| compound | symmetry | case | method | E_form [eV atom⁻¹] | measured |
|---|---|---|---|---|---|
| Pd8C | Fm-3m, no. 225 | spin-unpolarized | r2SCAN | 0.06 | - |
| Hg8Zn3TiTe12 | P1 | - | r²SCAN+rVV10 | -0.27 | - |
| ZrSe3 | P21/m, no. 11 | - | r²SCAN+rVV10 | -1.24 | - |
| Ni2O5S | C2/m, no. 12 | - | HSE06 | -1.45 | - |
| Er2GeS | I41/amd, no. 141 | - | r2SCAN | -1.71 | - |
| InAg3Ba2 | Cm, no. 8 | - | PBEsol | -0.29 | - |
| rock-salt MgS | Fm-3m | - | r2SCAN | -1.68 | formation enthalpy -348 kJ/mol (niningerite, 298.15 K) |
| AgOsGd2 | Fm-3m, no. 225 | - | r2SCAN | -0.19 | - |
| InYSe3 | Pnma, no. 62 | - | HSE06 | -1.28 | - |
| In3PdSr2 | Cm, no. 8 | - | r2SCAN | -0.65 | - |
| Heusler Ru2MnSi | Fm-3m | - | r2SCAN | -0.57 | - |
| Co4MnVSi2 | R-3m, no. 166 | - | r2SCAN | -0.49 | - |
| Hf2CS MAX phase | - | - | r²SCAN+rVV10 | -1.53 | - |
| MnVOF5·4H2O | P1, no. 1 | - | HSE06+D3 | -1.80 | - |
| Pb3Na2S4 | R-3m, no. 166 | - | r²SCAN+rVV10 | -0.85 | - |
| ZrCuLiTe3 | Pnma, no. 62 | - | r2SCAN | -0.83 | - |
| lautite (CuAsS) | - | - | PBEsol | -0.19 | formation enthalpy -64.11 kJ/mol (298 K, EMF with Cu+ solid electrolyte) |
| SmCuAl3 | I4mm | - | r2SCAN | -0.52 | - |
| Rh3ZrMg2 | P-3m1, no. 164 | - | r2SCAN | -0.76 | - |
| Sn7Ir5 | I4mm, no. 107 | - | r2SCAN | -0.27 | - |
| Ta4HfAs4 | I4/m, no. 87 | - | r2SCAN | -0.57 | - |
| NiAl15Ge16O48 | C2 | - | r2SCAN | -2.39 | - |
| B1 CaS | - | - | HSE06 | -2.33 | formation enthalpy -482 kJ/mol (cubic) |
| AlCo3Mn2 | Cmmm, no. 65 | - | r2SCAN | -0.27 | - |
| cubic SrTiO3 | Pm-3m | - | r²SCANh | -3.48 | formation enthalpy -1672.4 kJ/mol (298 K) |
| Hf4Ca23GeO32 | Cm, no. 8 | - | r2SCAN | -3.27 | - |
| rhombohedral Ca3SiO5 | R3m, no. 160 | - | r2SCAN | -3.25 | formation enthalpy -2929 kJ/mol, or -3.3732 eV/atom (hatrurite, 298 K) |
| Mo2ScO6 | P21, no. 4 | - | r²SCAN+U | -2.53 | - |
| Sn15Zn8SiO40 | Cm, no. 8 | - | r²SCANh | -1.76 | - |
| GaNbTiC | P-3m1, no. 164 | - | r2SCAN | -0.73 | - |
| Hg3Dy | P63/mmc, no. 194 | - | r2SCAN | -0.43 | - |
| RhTiGe | Pnma, no. 62 | spin-unpolarized | r2SCAN | -0.82 | - |